DFT results

1. cubic Cu2O [Pn-3m, #224]: PET-OMAD-S (machine-learned potential) lowest optical phonon frequency at Γ (imaginary shown as negative) 36.38 cm-1
2. trigonal Ni2P5Zr4 [P-3m1, #164]: DFT (PBE) unit-cell edge length a 3.725 Å, cell parameter along the c axis 15.27 Å
3. orthorhombic Al2As2GaInSb2 [Fmm2, #42]: SevenNet-l3i5 (machine-learned potential) average volume per atom 28 Å^3/atom
4. IrPtGe2 [Pmn21], at 3 GPa: TPSS calculated electronic band gap 0.0 eV
5. trigonal LaO3Y [P3m1, #156]: DFT (PBEsol) average volume per atom 15 Å^3/atom
6. monoclinic AlGaN2 [C2/m, #12], constrained to the ScAlN2 lattice: DFT (r2SCAN) lowest optical phonon frequency at Γ (imaginary shown as negative) 112.6 cm-1, relative permittivity εr (electronic contribution, averaged over directions) 6.701, n_avg (long-wavelength limit, mean over directions) 2.589 [expt.: Al0.5Ga0.5N (alloy, P63mc): electronic permittivity 4.4 (film, in the basal plane, infrared ellipsometry)]
7. tetragonal O2SnZn [P4/nmm, #129]: rev-vdW-DF2 unit-cell edge length a 3.941 Å, cell parameter along the c axis 8.801 Å, crystallographic density Dx 5.249 g/cm3, ⟨dNN⟩ 2.141 Å, shortest Sn–neighbor distance in the first coordination shell 2.270 Å, longest Sn–neighbour distance in the first coordination sphere 2.270 Å
8. hexagonal C2SiZr [P63mc, #186]: DFT (r2SCAN) enthalpy of formation -0.1 eV per atom
9. fluorite-type CoSi2 [Fm-3m, #225], +6.75% shear deformation between [110] and [001]: PET-MAD-S 1.6 (machine-learned potential) energy relative to the unstrained structure 15.41 meV per atom, shear stress σs 6.037 GPa
10. rhombohedral Ge3Si5Sn2 [R3m, #160], -1.2% strain applied along the [0001] axis: DFT (r2SCAN) average lateral strain 0.216 %
11. trigonal Lu2Mg9Sc [P-3m1, #164]: DFT (PBE) average volume per atom 24 Å^3/atom
12. Hf2S3Se, two-dimensional crystal, uniaxial strain of +0.75% in the sheet plane, transverse to the shortest primitive vector: HSE06@PBE VBM depth below vacuum 6.5 eV